Computed values

## In3NPAs (space group P3m1)
PET-OMAD-S (machine-learned potential) results
remark: without LO-TO splitting
highest optical phonon frequency at Γ: 483 1/cm

## MgNiTi2O6 (space group R3)
rigid-ion Morse (force field) results
remark: without LO-TO splitting
highest optical phonon frequency at Γ: 799 1/cm

## ordered TaAs1.5P0.5 (space group Cm), +2% [001] uniaxial strain, lateral dimensions fixed
PET-OMat-S (machine-learned potential) results
remark: without LO-TO splitting
highest optical phonon frequency at Γ: 311 1/cm

## CoNiTe2 (space group P-3m1), uniaxially strained by -1% along [0001]
PBEsol results
remark: without LO-TO splitting
highest optical phonon frequency at Γ: 221 1/cm

## strontium bromide (space group P42/mnm), in the unit cell of CaBr2
AM05 results
remark: without LO-TO splitting
highest optical phonon frequency at Γ: 192 1/cm

## In4PAs2Sb (space group Cm)
PET-MAD-S 1.6+D3(BJ) (machine-learned potential) results
remark: without LO-TO splitting
highest optical phonon frequency at Γ: 306 1/cm

## nitratine (sodium nitrate) (space group R-3c), biaxially strained by -1% in the (0001) plane
PBE results
remark: without LO-TO splitting
highest optical phonon frequency at Γ: 1370 1/cm
measured: NaNO3 (R-3c): highest zone-centre phonon = 1384 cm⁻¹ (powder, film, micro-Raman)

## CuTaO3 (space group Cmcm)
PBE results
remark: without LO-TO splitting
highest optical phonon frequency at Γ: 808 1/cm